Calculated properties

When tantalum vanadium indium carbide (TaV3In2C2) (space group No. 156) is calculated with r²SCAN, the phonon-limited basal-plane resistivity at room temperature is 32.53 uOhm cm, the phonon-limited resistivity along the c axis at room temperature is 67.28 uOhm cm, the electron-phonon interaction constant lambda is 0.593 and the electron mean free path λ (300 K) is 4.160 nm.

When MgAu2Al intermetallic (space group No. 194) is calculated with r²SCAN, the phonon-limited basal-plane resistivity at room temperature is 4.848 uOhm cm, the phonon-limited resistivity along the c axis at room temperature is 9.624 uOhm cm, the electron-phonon interaction constant lambda is 0.220 and the electron mean free path λ (300 K) is 24.73 nm.

We ran r²SCAN on ZrRhPt intermetallic (space group No. 194) (at the lattice parameters of TiRhPt) and found that its phonon-limited basal-plane resistivity at room temperature is 28.06 uOhm cm, its phonon-limited resistivity along the c axis at room temperature is 21.57 uOhm cm, its electron-phonon interaction constant lambda is 0.380 and its electron mean free path λ (300 K) is 7.089 nm.

We ran GGA-PBEsol on D019 YMg3 and found that its phonon-limited basal-plane resistivity at room temperature is 34.95 uOhm cm, its phonon-limited resistivity along the c axis at room temperature is 37.65 uOhm cm, its electron-phonon interaction constant lambda is 0.367 and its electron mean free path λ (300 K) is 4.927 nm.

We ran r²SCAN on Pt3Cd intermetallic (space group No. 123) and found that its phonon-limited basal-plane resistivity at room temperature is 11.65 uOhm cm, its phonon-limited resistivity along the c axis at room temperature is 32.38 uOhm cm, its electron-phonon interaction constant lambda is 0.534 and its electron mean free path λ (300 K) is 7.375 nm.

When Zr3HfCN3 (space group No. 107) is calculated with r²SCAN, the phonon-limited basal-plane resistivity at room temperature is 12.36 uOhm cm, the phonon-limited resistivity along the c axis at room temperature is 26.13 uOhm cm, the electron-phonon interaction constant lambda is 0.538 and the electron mean free path λ (300 K) is 7.275 nm.

Experiment gives unstrained LaAlGe (body-centred tetragonal, LaPtSi type, I41md) a resistivity of 68 μΩ cm (single crystal, 300 K). We ran GGA-PBEsol on lanthanum aluminum germanide (space group No. 191) (at the lattice parameters of LaGaGe) and found that its phonon-limited basal-plane resistivity at room temperature is 44.71 uOhm cm, its phonon-limited resistivity along the c axis at room temperature is 57.52 uOhm cm, its electron-phonon interaction constant lambda is 0.434 and its electron mean free path λ (300 K) is 6.396 nm.

Experimentally, unstrained Au (Fm-3m) has a resistivity of 2.2 μΩ cm (bulk value) and an electron–phonon coupling constant of 0.13 (femtosecond pump-probe reflectivity). Experimentally, unstrained Au (fcc, Fm-3m) has a resistivity of 2.4 μΩ cm (293 K). We ran r²SCAN on face-centered cubic gold (uniaxial strain ∥ [001]: -3%) (remark: doubtful: the k-mesh, or the interpolation on it, may be too coarse) and found that its phonon-limited basal-plane resistivity at room temperature is 2.886 uOhm cm, its phonon-limited resistivity along the c axis at room temperature is 2.834 uOhm cm, its electron-phonon interaction constant lambda is 0.212 and its electron mean free path λ (300 K) is 30.78 nm.

When Mo4InC2As (space group No. 187) (at the lattice parameters of V4InC2As) is calculated with GGA-PBEsol, the phonon-limited basal-plane resistivity at room temperature is 28.32 uOhm cm, the phonon-limited resistivity along the c axis at room temperature is 126.3 uOhm cm, the electron-phonon interaction constant lambda is 0.953 and the electron mean free path λ (300 K) is 2.567 nm.

We ran r²SCAN on BaSrZnGa intermetallic (space group No. 160) and found that its phonon-limited basal-plane resistivity at room temperature is 82.68 uOhm cm, its phonon-limited resistivity along the c axis at room temperature is 370.5 uOhm cm, its electron-phonon interaction constant lambda is 0.573 and its electron mean free path λ (300 K) is 2.504 nm.

When Hf4PtCu intermetallic (space group No. 123) is calculated with r²SCAN, the phonon-limited basal-plane resistivity at room temperature is 31.59 uOhm cm, the phonon-limited resistivity along the c axis at room temperature is 70.97 uOhm cm, the electron-phonon interaction constant lambda is 0.484 and the electron mean free path λ (300 K) is 5.821 nm.

We ran r²SCAN on MgZrGa6 intermetallic (space group No. 123) and found that its phonon-limited basal-plane resistivity at room temperature is 21.05 uOhm cm, its phonon-limited resistivity along the c axis at room temperature is 20.11 uOhm cm, its electron-phonon interaction constant lambda is 0.660 and its electron mean free path λ (300 K) is 6.112 nm.

We ran r²SCAN on tantalum hafnium indium carbide (TaHfInC) (space group No. 164) and found that its phonon-limited basal-plane resistivity at room temperature is 31.48 uOhm cm, its phonon-limited resistivity along the c axis at room temperature is 79.60 uOhm cm, its electron-phonon interaction constant lambda is 0.307 and its electron mean free path λ (300 K) is 9.323 nm.

We ran GGA-PBEsol on Nb2CN (space group No. 194) and found that its phonon-limited basal-plane resistivity at room temperature is 26.99 uOhm cm, its phonon-limited resistivity along the c axis at room temperature is 17.22 uOhm cm, its electron-phonon interaction constant lambda is 0.715 and its electron mean free path λ (300 K) is 4.270 nm.

We ran r²SCAN on tantalum gallium arsenide (TaGaAs) (space group No. 129) and found that its phonon-limited basal-plane resistivity at room temperature is 17.79 uOhm cm, its phonon-limited resistivity along the c axis at room temperature is 64.30 uOhm cm, its electron-phonon interaction constant lambda is 0.517 and its electron mean free path λ (300 K) is 7.337 nm.

When W2Nb4C5Si (space group P3m1) is calculated with r²SCAN, the phonon-limited basal-plane resistivity at room temperature is 53.38 uOhm cm, the phonon-limited resistivity along the c axis at room temperature is 3511 uOhm cm, the electron-phonon interaction constant lambda is 1.254 and the electron mean free path λ (300 K) is 2.364 nm.

We ran GGA-PBEsol on CaCu2SiAs (space group No. 107) (at the lattice parameters of CaPd2SiAs) and found that its phonon-limited basal-plane resistivity at room temperature is 18.52 uOhm cm, its phonon-limited resistivity along the c axis at room temperature is 18.65 uOhm cm, its electron-phonon interaction constant lambda is 0.313 and its electron mean free path λ (300 K) is 10.62 nm.

When Rh2Cu (space group I4/mmm) (on the lattice of Au2Cu) is calculated with r²SCAN, the phonon-limited basal-plane resistivity at room temperature is 30.06 uOhm cm, the phonon-limited resistivity along the c axis at room temperature is 41.00 uOhm cm, the electron-phonon interaction constant lambda is 0.710 and the electron mean free path λ (300 K) is 2.683 nm.

We ran r²SCAN on yttrium gallium nitride (Y4Ga2N) (space group No. 139) and found that its phonon-limited basal-plane resistivity at room temperature is 69.98 uOhm cm, its phonon-limited resistivity along the c axis at room temperature is 111.1 uOhm cm, its electron-phonon interaction constant lambda is 0.324 and its electron mean free path λ (300 K) is 4.671 nm.

When Pd5SnAs (space group P4/mmm) is calculated with r²SCAN, the phonon-limited basal-plane resistivity at room temperature is 23.38 uOhm cm, the phonon-limited resistivity along the c axis at room temperature is 19.87 uOhm cm, the electron-phonon interaction constant lambda is 0.382 and the electron mean free path λ (300 K) is 7.621 nm.

When yttrium zirconium boride (YZrB4) (space group No. 191) (m/n superlattice, m = 1, n = 1) is calculated with r²SCAN, the phonon-limited basal-plane resistivity at room temperature is 8.407 uOhm cm, the electron-phonon interaction constant lambda is 0.280 and the electron mean free path λ (300 K) is 15.51 nm.

As measured, unstrained Ta (Im-3m) has a resistivity of 13.1 μΩ cm (polycrystal, 293 K, handbook value), a resistivity of 13.5 μΩ cm (298 K) and an electron–phonon coupling constant of 0.73 (tunnelling). When elemental tantalum (space group No. 229) (uniaxial strain ∥ [111]: +2.4%) is calculated with r²SCAN (remark: doubtful: two programs disagree under PBEsol), the phonon-limited basal-plane resistivity at room temperature is 15.76 uOhm cm, the phonon-limited resistivity along the c axis at room temperature is 15.53 uOhm cm and the electron-phonon interaction constant lambda is 1.086.

When Ta3Nb2CN4 (space group No. 156) is calculated with r²SCAN, the phonon-limited basal-plane resistivity at room temperature is 17.70 uOhm cm, the electron-phonon interaction constant lambda is 0.246 and the electron mean free path λ (300 K) is 8.237 nm.

When zirconium nitride (Zr3N2) (space group No. 167) is calculated with GGA-PBEsol, the phonon-limited basal-plane resistivity at room temperature is 44.59 uOhm cm, the phonon-limited resistivity along the c axis at room temperature is 24.42 uOhm cm, the electron-phonon interaction constant lambda is 0.306 and the electron mean free path λ (300 K) is 6.202 nm.